DFT results

compound	symmetry	functional	mean atomic volume [Å³/atom]	lab value
BaMg2Bi2	P-3m1	PBE	35	volume 33.63 Å³/atom (diffraction)